Within DFT-PBEsol, rhombohedral lanthanum gallium oxide is found to have a volume of 11.7 Å³/atom. In the lab, it shows a volume of 11.91 Å³/atom (diffraction).

Ga4Se3S [P6_3mc] (at 3 GPa) was studied in AK13, where its hole mass (harmonic mean over directions) equals 0.431 m_e.

Rb3TcO4 [I-42m] was studied in DFT-HSE06, where its theoretical band gap equals 2.26 eV.

Within DFT-r2SCAN, Sc2CrCu9 [P4/mmm] (on the lattice of Sc2CrNi9) is found to have a net magnetic moment of 0.38 μB/atom.